First-principles data

r2SCAN predicts that BaSe2S in P-42_1m, No. 113 (-3% [100] uniaxial strain) (remark: without LO-TO splitting) has a highest phonon wavenumber at q = 0 (without LO–TO splitting) of 368 cm⁻¹. PET-MAD-S 1.6 (machine-learned potential) predicts that Au2HgGeTe4 in I-42m, No. 121 (-0.5% [100] uniaxial strain) (remark: without LO-TO splitting) has a highest phonon wavenumber at q = 0 (without LO–TO splitting) of 201 cm⁻¹. r2SCAN gives MgPd5 in Cmmm, No. 65 (under biaxial strain of +2.4% in the (001) plane) (remark: without LO-TO splitting) a highest phonon wavenumber at q = 0 (without LO–TO splitting) of 257 cm⁻¹. AM05 gives RbBrF in I4/mmm, No. 139 (remark: without LO-TO splitting) a highest phonon wavenumber at q = 0 (without LO–TO splitting) of 297 cm⁻¹. HSE06 gives MoNi2Al in P4/mmm, No. 123 (sheared by +4.5% between the [110] and [001] axes) (remark: without LO-TO splitting) a highest phonon wavenumber at q = 0 (without LO–TO splitting) of 348 cm⁻¹. PBEsol gives HgIn4Sb4Se in R3m, No. 160 (in the unit cell of HgIn4As4Se) (remark: without LO-TO splitting) a highest phonon wavenumber at q = 0 (without LO–TO splitting) of 247 cm⁻¹. PBEsol gives TiCu3In2 in P4/mmm, No. 123 (remark: without LO-TO splitting) a highest phonon wavenumber at q = 0 (without LO–TO splitting) of 242 cm⁻¹. LDA predicts that BaSi2 in P6/mmm, No. 191 (under uniaxial strain of +1% in the [11-20] direction, other dimensions fixed) (remark: without LO-TO splitting) has a highest phonon wavenumber at q = 0 (without LO–TO splitting) of 429 cm⁻¹. When BaSi2 (orthorhombic, Pnma) is measured, the highest zone-centre phonon is 486 cm⁻¹ (film, Raman microscopy). r2SCAN+D3(BJ) predicts that W3S5Te in Cm, No. 8 (remark: without LO-TO splitting) has a highest phonon wavenumber at q = 0 (without LO–TO splitting) of 425 cm⁻¹. PET-OMat-S+D3(BJ) (machine-learned potential) gives Ac2O3 in P-3m1, No. 164 (at 12 GPa) (remark: without LO-TO splitting) a highest phonon wavenumber at q = 0 (without LO–TO splitting) of 462 cm⁻¹. r2SCAN predicts that SnPb3STe3 in Pmm2, No. 25 (remark: without LO-TO splitting) has a highest phonon wavenumber at q = 0 (without LO–TO splitting) of 212 cm⁻¹. HSE06 gives ZrPtPdZn in Imm2 (remark: without LO-TO splitting) a highest phonon wavenumber at q = 0 (without LO–TO splitting) of 188 cm⁻¹.